| Formula | Symmetry | System | experiment | Functional | Remark | Result |
|---|---|---|---|---|---|---|
| orthorhombic SrZnAsI | Pmm2, orthorhombic | - | - | HSE06@PBE | - | theoretical direct band gap 2.163 eV |
| monoclinic In₂GaAlSb₄ | Cm, monoclinic | +4.5% biaxial strain parallel to (001) | - | GGA-PBE | - | ΔE vs. the undeformed cell 28.24 meV atom⁻¹; average in-plane stress (σ_xx + σ_yy)/2 (tensile > 0) 2.904 GPa |
| ZrNbTi2Ge2Si6 | C2 | - | - | PET-OMat-S (machine-learned potential) | - | B_0 132 GPa |
| Na2RuO3 | C2/m | - | Na2RuO3 (C2/c): volume 11.30 Å³/atom (diffraction) | GGA-PBE | - | volume per atom 11.6 A^3/atom |
| rutile GeO₂ | - | at 8 GPa | GeO2 (P42/mnm) at ambient pressure: volume 9.22 Å³/atom (diffraction) | MACE-MPA-0+D3(BJ) (machine-learned potential) | - | volume per atom 9.2 A^3/atom |
| hexagonal La₂O₃ | P6/mmm, hexagonal | P321 starting geometry | La2O3 (P-3m1): electronic permittivity 4 (refractive index squared) | GGA-PBEsol | - | lowest optical-branch frequency at the BZ center (negative for an imaginary mode) 73.88 cm-1; orientationally averaged electronic relative permittivity ε_r,∞ 3.723 |
| monoclinic WMoS₂Se₂ | Pm, monoclinic | - | WMoS2Se2 (alloy, P63/mmc): optical gap 1.74 eV (nanostructure, UV-Vis absorbance) | HSE | - | theoretical VBM–CBM gap 1.21 eV |
| hexagonal WC | P-6m2 | -1% biaxial strain in the (0001) plane | - | GGA-PBE | - | density of states within about 0.2 eV of the Fermi energy 0.135 states/eV per atom; ΔE vs. the undeformed cell 5.928 meV atom⁻¹; average in-plane stress (σ_xx + σ_yy)/2 (tensile > 0) -9.052 GPa |
| GaAl3N4 | P3m1 | - | Al0.75Ga0.25N (alloy, wurtzite, P63mc): band gap 5.25 eV (film, 300 K, deep-UV photoluminescence) | LAK | - | theoretical direct band gap 4.237 eV |
| In2Te3 | - | sheet | - | HSE06+D3(BJ) | - | theoretical VBM–CBM gap 1.37 eV |
| monoclinic Al₅PAs₂Sb₂ | Cm, monoclinic | - | - | PBE+D3(BJ) | doubtful: it includes the strain energy of another functional's geometry | E_f -0.28 eV/atom |
| wurtzite CuCl | P6₃mc, hexagonal | -1.5% biaxial strain parallel to (0001) | - | PET-OMat-S (machine-learned potential) | - | ΔE vs. the undeformed cell 1.625 meV atom⁻¹; average in-plane stress (σ_xx + σ_yy)/2 (tensile > 0) -0.875 GPa |
| monoclinic ZrTi₃O₈ | Pm, monoclinic | - | - | GGA-PBE | doubtful: it includes the strain energy of another functional's geometry | E_f -3.09 eV/atom |
| rock-salt InSe | - | - | InSe (phase not stated): formation enthalpy -118 kJ/mol (298.15 K) | MACE-MPA-0 (machine-learned potential) | - | E_f -0.45 eV/atom |
| In3GaSe2S2 | P3m1 | - | - | PET-OMat-S+D3(BJ) (machine-learned potential) | - | lowest optical-branch frequency at the BZ center (negative for an imaginary mode) 18.38 cm-1 |
| cubic Ta | Im3̄m, cubic | - | C44 82.6 GPa (cubic, single crystal, 298 K), Poisson's ratio 0.342 (bcc), longitudinal speed of sound 4159 m/s (293 K), transverse speed of sound 2036 m/s (293 K), Debye temperature 230 K (approximate value) | GGA-PBE | - | C44 79.22 GPa; Poisson's ratio (Voigt–Reuss–Hill average) 0.346; v_L (polycrystal) 4.240 km s⁻¹; transverse wave speed c_T in a polycrystalline solid 2.056 km s⁻¹; Debye temperature from elastic constants 261.3 K |
| tetragonal FeO | P4₂/mmc, tetragonal | - | FeO (Fm-3m): ordered moment 4.03 μB (for Fe, for the composition Fe₀.₉₉O, at 8 K, by neutron diffraction, on a powder) | GGA-PBE | not the ground state | density of states within about 0.2 eV of the Fermi energy 0.918 states/eV per atom; ⟨v_F⟩ 1.808 10⁵ m/s; spin polarization near E_F -61.94 %; max. atomic spin moment m_s 2.080 μB |
| rutile HfO₂ | - | +1% [110] uniaxial strain | - | GGA-PBEsol | - | electron effective mass 0.73 m_0 |
| Li3VO4 | Pmn21 | - | optical gap 3.87 eV (single crystal, UV-visible transmission edge) | r²SCAN | - | theoretical VBM–CBM gap 4.31 eV |
| Hg3S2Se | P-3m1 | on the lattice of Pb3S2Se | - | PET-OMAD-S (machine-learned potential) | - | lowest optical-branch frequency at the BZ center (negative for an imaginary mode) -154.9 cm-1 |
| hexagonal AlN | P6₃/mmc, hexagonal | at 2 GPa | AlN (F-43m): smallest direct gap 5.93 eV (film, spectroscopic ellipsometry) | HSE06@PBE | - | theoretical direct band gap 3.784 eV |
| tetragonal GeSnSTe | P4/mmm, tetragonal | - | - | GGA-PBEsol | - | E_f -0.19 eV/atom |
| monoclinic Pb₃SnTi₂O₉ | Cm, monoclinic | +0.5% [010] uniaxial strain | - | DFT-LDA | doubtful: the cell may not be fully relaxed | theoretical direct band gap 2.535 eV |
| bct C | I4/mmm | - | C (diamond, Fd-3m): shear modulus 533.4 GPa (isotropic average), Young's modulus 1100 GPa (bulk) | GGA-PBEsol | - | arithmetic mean of the Voigt and Reuss shear moduli 423.5 GPa; VRH Young's modulus 949.1 GPa; C11 951.4 GPa; C12 182.5 GPa; C13 67.99 GPa |
| orthorhombic PdAuSn₄Sb₄ | C222, orthorhombic | +1.2% [010] uniaxial strain | - | GGA-PBEsol | - | theoretical VBM–CBM gap 0.00 eV |
| B2 TiAl | Pm3̄m, cubic | - | - | DFT-LDA | - | volume per atom 15.3 A^3/atom |
| BaMgHfTiO6 | F-43m | - | - | GGA-PBEsol | - | volume per atom 12.8 A^3/atom |
| Na3BiO4 | Cmmm | -2.4% biaxial strain in the (001) plane, other dimensions held | - | GGA-PBEsol | without LO-TO splitting | ω_max(Γ) 568 cm-1 |
| rhombohedral Sc₂CS | R3m, rhombohedral | - | - | DFT-LDA | doubtful | volume per atom 18.7 A^3/atom |
| monoclinic GaAl₅As₆ | Pm, monoclinic | - | - | GGA-PBEsol | - | volume per atom 22.9 A^3/atom |
| rhombohedral Cr₆PAs₅ | R32, rhombohedral | - | - | SevenNet-l3i5 (machine-learned potential) | without LO-TO splitting | ω_max(Γ) 310 cm-1 |
| trigonal Cu₂MgHfS₄ | P3̄m1, trigonal | - | - | MACE-MPA-0 (machine-learned potential) | without LO-TO splitting | ω_max(Γ) 459 cm-1 |